formula  space group  measured  method  remark  calculated bandgap energy [eV]
NiCrC  Pmn2₁  -  r2SCAN meta-GGA  -  0.00
TiSn3Sb5  Cmmm  -  r2SCAN+rVV10  -  0.00
SnPbMn₆  P6̄m2  -  r2SCAN meta-GGA  -  0.00
LaVMn2  R-3m  -  r2SCAN meta-GGA  -  0.00
orthorhombic dibismuth triselenide  -  Bi2Se3 (layered, ambient-pressure phase, R-3m): band gap 0.16 eV (optical)  G0W0 with spin-orbit coupling  -  1.00
NiGa3O3  P321  -  r2SCAN meta-GGA  -  0.00
magnesium metasilicate (MgSiO₃)  Fmmm  MgSiO3 (enstatite, Pbca): band gap 8.8 eV (300 K, normal-incidence specular reflectance)  r2SCAN meta-GGA  -  4.91
AgAlTi2O6  P31m  -  r2SCAN meta-GGA  -  2.01
TcCuN₂  P6̄m2  -  HSE06 hybrid DFT  -  0.91
lanthanum sesquioxide (La₂O₃)  R3̄c  La2O3 (P-3m1): band gap 5.5 eV  HSE06 hybrid DFT  -  5.16
Nd₃Li₃Sb₄  I4̄3d  -  HSE06 hybrid DFT  4f levels left out  0.54
wurtzite silver monobromide  P6₃mc  AgBr (Fm-3m): band gap 2.5 eV (powder, UV-vis diffuse reflectance)  HSE06 hybrid DFT  -  2.45